Calculated properties

Formula, Symmetry, System, Functional, Remark, top zone-centre optical mode [cm^-1], experiment
open-framework Si (Si24), Cmcm, "+1.6% [010] uniaxial strain, lateral dimensions fixed", spline MEAM (force field), without LO-TO splitting, 559, "unstrained Si (diamond cubic, Fd-3m): highest zone-centre phonon 520 cm⁻¹ (single crystal, micro-Raman)"
RhIr5Si4, C2/m, +2.4% (001) biaxial strain, PET-OMat-S (machine-learned potential), without LO-TO splitting, 441, -
ZrAl3-type InPd3, I4/mmm, -, hybrid DFT (HSE06), without LO-TO splitting, 201, -
PdFe7, R-3m, -, DFT-PBEsol, without LO-TO splitting, 279, -